CaLi2GeSe4 (space group I-42m) / HSE06 / calculated bandgap: 2.15 eV
AlPS2 (space group P2/c) / PBEsol / ΔH_f: -0.40 eV atom⁻¹
GaIn2Mg3Ba3 (space group P-62m), ε_biax = +1% in the (11-20) plane / LDA / density of states within about 0.2 eV of the Fermi energy: 0.900 states/eV per atom
CoUP2 (space group P4/nmm), +3% [001] uniaxial strain / LDA / density of states within about 0.2 eV of the Fermi energy: 1.734 states/eV per atom / spin polarization near E_F: 44.44 % / maximum site-projected spin moment: 0.962 μ_B
PtPd2Au (space group P4/mmm), +1% biaxial strain in the (001) plane / r2SCAN+SOC / density of states within about 0.2 eV of the Fermi energy: 1.254 states/eV per atom / Fermi velocity averaged over the Fermi surface: 2.717 10⁵ m/s / average in-plane normal stress (+ tensile, − compressive): 1.328 GPa
MoTaBa2O6 (space group Fm-3m), pressurized to 10 GPa / r2SCAN / calculated bandgap: 0.00 eV
Au5Al (space group Pmmn) / PBEsol / average volume per atom: 16.6 Å^3/atom
rhombohedral Al4C3 (space group R-3m), +3.38% shear strain between [0001] and [11-20] / LDA / directionally averaged hole effective mass (harmonic mean): 0.759 m_e / elastic strain energy: 4.373 meV/atom / shearing stress (τ): 3.671 GPa
CH4N2Se (space group P2_1/c), using the CH4N2S cell parameters / rVV10 / calculated bandgap: 3.39 eV
SnCoIn2 (space group P6_3/mmc) / PBEsol / ΔH_f: 0.14 eV atom⁻¹
SnCr4 (space group I4/m) / PBEsol / c33: 381.4 GPa / c44: 118.1 GPa / ν_VRH: 0.292 / aggregate compressional wave velocity V_P: 6.609 km s⁻¹ / transverse sound velocity v_t of the polycrystalline aggregate: 3.582 km s⁻¹ / elastic Debye temperature θ_D: 508.9 K
VTiMo2O8 (space group Cmmm) / PBEsol (remark: not the ground state) / density of states within about 0.4 eV of the Fermi energy: 0.440 states/eV per atom / spin polarization near E_F: 14.16 % / maximum site-projected spin moment: 0.707 μ_B
Sc4O (space group Cmce), applied [001]–[010] shear of +2.4% / MACE-MPA-0 (machine-learned potential) / elastic strain energy: 1.552 meV/atom / shearing stress (τ): 1.067 GPa
PdNi3PtZr (space group Cm), Cm-ordered, unlike-pair fraction 33% / PBEsol / ΔH_f: -0.48 eV atom⁻¹
c-BN / PBEsol / directionally averaged hole effective mass (harmonic mean): 0.519 m_e
SrTeWO6 (space group P3) / HSE06 / ΔH_f: -2.06 eV atom⁻¹
CCl3F3Sn (space group C2/m) / BEEF-vdW / electron effective mass m*: 2.26 m_e
ZnHg2Cd2Se5 (space group I-4m2), +2% [001] uniaxial strain / r2SCAN / average volume per atom: 28.0 Å^3/atom
C2H6N4O2 (space group P2_1/c) / r2SCAN+rVV10 / average volume per atom: 8.0 Å^3/atom [measured: volume = 8.43 Å³/atom (296 K, diffraction)]
VZrTiTe6 (space group Cm) / LDA / net magnetic moment μ: 0.15 μ_B/atom
PtRb4As2 (space group R-3m), pressurized to 3 GPa / vdW-DF3-opt2 / density of states within about 0.2 eV of the Fermi energy: 0.862 states/eV per atom
NbZrSc6 (space group Pmm2) / PBEsol+DMFT / max. long-lived d moment (PM state): 0.263 μ_B / maximum equal-time d-shell moment: 1.859 μ_B / mass enhancement m*/m: 1.039
GaZn2Cu5 (space group I4/mmm), +1.2% [110] uniaxial strain / PBEsol / average volume per atom: 12.2 Å^3/atom
FeBr3 (space group R-3), pressurized to 1 GPa / HSE06 / calculated E_g (direct): 2.385 eV / maximum site-projected spin moment: 4.083 μ_B [measured: FeBr3 (R-3) at ambient pressure: ordered moment = 4.9 μB (single crystal, for Fe, 4.8 K, single-crystal neutron diffraction)]